DFT results

r2SCAN gives YCoAl2 (Cmcm) a total magnetic moment per atom of 0.00 μB per atom.

HSE06 gives Zn2GeS4 (I-42m) a mean atomic volume of 21.7 A^3/atom.

PBEsol+DMFT at 600 K predicts that MgCoGe2O6 (C2/c) has a relative DMFT spectral weight of the magnetic ions at the poorer gap edge (taken as 0 for no gap or a gap set by a wide band) of 6 %.

r2SCAN predicts that Y2S3 (R-3c) has a total magnetic moment per atom of 0.00 μB per atom.

r2SCAN predicts that Nb3Al2 (P4/mbm) has a compression modulus of 166 GPa.

r²SCAN+rVV10 predicts that SrSiN2 (P21/c) has a computed Eg of 3.33 eV. In experiments on SrSiN2 (P21/c), the band gap is 4.2 eV (powder, diffuse reflectance).

derived from DFT (r²SCAN) predicts that In2SnTe (I-42d) has an Eg (r2SCAN starting point of G0W0) of 0.13 eV.

r2SCAN gives W2Si (Fddd) a compression modulus of 300 GPa.

HSEsol predicts that Sr3Mg2Al9 (Immm) has a total magnetic moment per atom of 0.00 μB per atom.

AFQMC on cohesion (with the RPA's size correction) gives AgAsO3 (R-3) an AFQMC cohesive energy of 3.88 eV atom⁻¹ and a ratio of the correlation contribution to the total cohesive energy of 59.4 %.

HSE06 gives Zn4O3S (Pmn21) a computed Eg of 2.63 eV.

r2SCAN gives Fe3Co2 (R-3m) a total magnetic moment per atom of 2.43 μB per atom.